r2SCAN+rVV10 predicts that manganese selenogallate (space group I-4, #82) has a maximum on-site magnetic moment of 4.27 μ_B, a volume magnetization μ0M of 0.00 T and an energy gain of the FM state over the most stable alternative spin configuration of -9 meV per magnetic atom. Experiment gives MnGa2Se4 (I-4) an ordered moment of 4.8 μB (for Mn, neutron powder diffraction at 4.2 and 3 K).
r2SCAN meta-GGA gives SnGa₁₆Co₁₅ (space group Fm-3m, #225) (remark: the magnetic order is undecided) a maximum on-site magnetic moment of 1.10 μ_B, a volume magnetization μ0M of 0.04 T, a spin polarization ratio at the Fermi energy (absolute value) of 3 % and an energy gain of the FM state over the most stable alternative spin configuration of -7 meV per magnetic atom.
r2SCAN+U gives MnV2O7 (space group Cc) (remark: the magnetic order is undecided) a maximum on-site magnetic moment of 2.49 μ_B, a volume magnetization μ0M of 0.00 T and an energy gain of the FM state over the most stable alternative spin configuration of -7 meV per magnetic atom.
r2SCAN meta-GGA gives ordered MnGe₀.₇₅Si₀.₂₅ (space group R3, #146) (remark: the magnetic order is undecided) a maximum on-site magnetic moment of 2.54 μ_B, a volume magnetization μ0M of 1.01 T, a spin polarization ratio at the Fermi energy (absolute value) of 9 % and an energy gain of the FM state over the most stable alternative spin configuration of 3 meV per magnetic atom.
r2SCAN meta-GGA gives CaBi7Cu7TcO8Se8 (space group Pm) a maximum on-site magnetic moment of 2.82 μ_B, a volume magnetization μ0M of 0.00 T and an energy gain of the FM state over the most stable alternative spin configuration of -44 meV per magnetic atom.
r2SCAN meta-GGA gives Mn4Ni5Al3 (space group P3m1) a maximum on-site magnetic moment of 3.66 μ_B, a volume magnetization μ0M of 0.80 T, a spin polarization ratio at the Fermi energy (absolute value) of 4 % and an energy gain of the FM state over the most stable alternative spin configuration of -30 meV per magnetic atom.
r2SCAN meta-GGA gives Zn₂Ir₂Fe (space group I4/mmm, #139) a maximum on-site magnetic moment of 3.40 μ_B, a volume magnetization μ0M of 0.00 T, a spin polarization ratio at the Fermi energy (absolute value) of 0.00 % and an energy gain of the FM state over the most stable alternative spin configuration of -17 meV per magnetic atom.
r2SCAN meta-GGA predicts that Ti₆C₅Sb (space group P-3m1, #164) (remark: the magnetic order is undecided) has a maximum on-site magnetic moment of 0.14 μ_B, a volume magnetization μ0M of 0.04 T, a spin polarization ratio at the Fermi energy (absolute value) of 33 % and an energy gain of the FM state over the most stable alternative spin configuration of 1 meV per magnetic atom.
r2SCAN meta-GGA predicts that Co₃SeS (space group R3, #146) has a maximum on-site magnetic moment of 1.78 μ_B, a volume magnetization μ0M of 0.00 T and an energy gain of the FM state over the most stable alternative spin configuration of -93 meV per magnetic atom.
r2SCAN meta-GGA predicts that Ru₄Ti₈Cu₉Ca₂O₃₆ (space group Immm, #71) (remark: the magnetic order is undecided) has a maximum on-site magnetic moment of 1.15 μ_B, a volume magnetization μ0M of 0.14 T and a spin polarization ratio at the Fermi energy (absolute value) of 100 %.
r2SCAN meta-GGA gives CrSe2 (space group P-3m1) a maximum on-site magnetic moment of 2.67 μ_B, a volume magnetization μ0M of 0.43 T, a spin polarization ratio at the Fermi energy (absolute value) of 52 % and an energy gain of the FM state over the most stable alternative spin configuration of 9 meV per magnetic atom.
r2SCAN+rVV10 gives Bi₃Pr₂Ba₂ (space group R-3m, #166) (remark: 4f moments left out; the magnetic order is undecided) a maximum on-site magnetic moment of 0.06 μ_B, a volume magnetization μ0M of 0.04 T and a spin polarization ratio at the Fermi energy (absolute value) of 45 %.